First-principles data

| Formula | Symmetry | Theory | Remark | Result | measured |
|---|---|---|---|---|---|
| Na3VO4·3H2O | R3 | GW (G₀W₀@r²SCAN) | - | calculated min. direct gap 7.14 eV; QP renormalization factor Z_VBM 0.76; quasiparticle weight at the conduction band minimum 0.76 | - |
| RbLiCuF6 | Imma | HSE06 hybrid DFT | - | calculated min. direct gap 0.51 eV | - |
| NiHfON | P2_1/m | HSE06 hybrid DFT | - | calculated min. direct gap 1.26 eV | - |
| PbMg3Cl8 | R-3m | HSE06 hybrid DFT | - | calculated min. direct gap 5.32 eV; calculated SOC-corrected band gap 4.20 eV; calculated minimum direct band gap with spin-orbit coupling 4.67 eV | - |
| B1 CsI | - | r²SCAN+rVV10 | - | calculated min. direct gap 4.45 eV; calculated SOC-corrected band gap 4.14 eV | CsI (Pm-3m): band gap 6.2 eV, band gap 6.14 eV (at 9 K, by three-photon spectroscopy, on a single crystal) |
| CsYGeS3 | P2_1/m | HSE06 hybrid DFT | - | calculated min. direct gap 1.86 eV; calculated SOC-corrected band gap 1.73 eV | - |
| PbO2 | Pnma | GW (G₀W₀@HSE06) | - | calculated min. direct gap 0.80 eV; QP renormalization factor Z_VBM 0.71; quasiparticle weight at the conduction band minimum 0.77 | - |
| Rb2PdBr5 | P4/mmm | HSE06 hybrid DFT | - | calculated min. direct gap 0.32 eV | - |
| MgZnSeS | P3m1 | GW (G₀W₀@r²SCAN) | - | calculated min. direct gap 3.64 eV; QP renormalization factor Z_VBM 0.79; quasiparticle weight at the conduction band minimum 0.82; calculated SOC-corrected band gap 3.53 eV; calculated minimum direct band gap with spin-orbit coupling 3.53 eV | - |
| KFe2Se3 | Cmcm | HSE06 hybrid DFT | - | calculated min. direct gap 2.17 eV | - |
| K3YIr2O9 | P63/mmc | HSE06 hybrid DFT | - | calculated min. direct gap 2.01 eV | - |
| V5O12 | C2 | HSE06 hybrid DFT | - | calculated min. direct gap 2.76 eV | - |
| C14H15BrN2O | P2_1 | r²SCAN+rVV10 | - | calculated min. direct gap 4.03 eV | - |
| Na2NiSe2 | Cmc2_1 | HSE06 hybrid DFT | - | calculated min. direct gap 2.46 eV; calculated SOC-corrected band gap 1.92 eV | - |
| β-YF3-type SmF3 | - | HSE06 hybrid DFT | 4f levels left out | calculated min. direct gap 10.19 eV | - |
| HgZn3(CO3)4 | R32 | r2SCAN meta-GGA | - | calculated min. direct gap 3.19 eV; calculated SOC-corrected band gap 2.58 eV | - |